ordered Ta₀.₅Nb₀.₅Al₃ [P4/mmm], Hg atom occupying an Al lattice site (next to 8 Al and 4 Ta), 1 in 24; GGA-PBE; substitution energy 1.55 eV
Li₄SrSe₂I₂ [P4/mmm], neutral Se vacancy, 36-atom cell; HSE06@PBE; theoretical widest gap near the Fermi level 1.804 eV; theoretical gap between filled and empty levels 1.044 eV
LiSbTe₂(11-20) surface [R-3m], 6.4 Å film; HSE06 hybrid DFT (remark: doubtful: the step to a band edge, which was taken from another method's bands, may not hold here); work function 4.52 eV
FeTi2S2Se2 [C2/m], (001) surface, 15.7 Å film; GGA-PBEsol (remark: doubtful); density of states within about 0.2 eV of the Fermi level 0.528 states/eV per atom
HfTiNbN₃(010) surface [Imm2], 4.4 Å film; vdW-DF; work function 2.58 eV
PtCuAl₄ [P4/mmm]; GGA-PBEsol; elastic constant C33 176.8 GPa; elastic constant C44 47.34 GPa; Poisson's ratio (Hill average) 0.330; longitudinal speed of sound in a polycrystal 5.379 km/s; transverse speed of sound in a polycrystal 2.709 km/s; elastic Debye temperature 355.7 K
ordered CdTe₀.₂₅Se₀.₇₅ [P-43m]; DFT-LDA; elastic Debye temperature 177.8 K
cubic K2SiF6 [Fm-3m]; r2SCAN+D4 (remark: doubtful: it includes the strain energy of another functional's geometry); energy of formation -3.43 eV per atom [expt.: formation enthalpy -2956 kJ/mol, or -3.404 eV/atom (298.15 K, National Bureau of Standards evaluated thermochemical data)]
β-NaFeO2-type ZnGeN₂(100) surface, 8.2 Å film; GGA-PBEsol; mean distance to the nearest neighbour 1.845 Å; distance between the film's outermost nuclei 6.627 Å; shortest distance between two atoms 1.774 Å
NaLiNb₂O₆ [R3]; GGA-PBEsol; theoretical widest gap near the Fermi level 3.106 eV; theoretical gap between filled and empty levels 3.106 eV
Ta2Co [I4/mcm], Fe substituting for Co, under -1% of biaxial strain in the (001) plane, 12.5% Fe; GGA-PBE; lattice constant a 6.065 Å; lattice constant c 5.028 Å; mean distance from the doped site to its 10 nearest neighbours 2.580 Å; change in volume per atom 0.256 %
NaCoF₄ [Cmmm]; PET-OMat-S (machine-learned potential); shear modulus (Hill average) 24.52 GPa; Young's modulus (Hill average) 63.16 GPa; Poisson's ratio (Hill average) 0.288; longitudinal speed of sound in a polycrystal 4.977 km/s; transverse speed of sound in a polycrystal 2.716 km/s; elastic Debye temperature 382.1 K
TaWN₂ [Imm2]; r2SCAN meta-GGA; density of states within about 0.2 eV of the Fermi level 0.337 states/eV per atom; mean Fermi velocity 5.553 10⁵ m/s
MnFeNi [Pmmm], (110) surface, 4.0 Å film; MACE-MPA-0 (machine-learned potential); surface energy 1.84 J/m²
WMoS₂Te₂ [Cm]; DFT-LDA; mean electron mass 0.55 electron masses
Zn₂SnGeO₆ [R3], neutral antisite Zn on the Sn sublattice, 40-atom cell, from the pure elements; GGA-PBE; defect formation energy 3.50 eV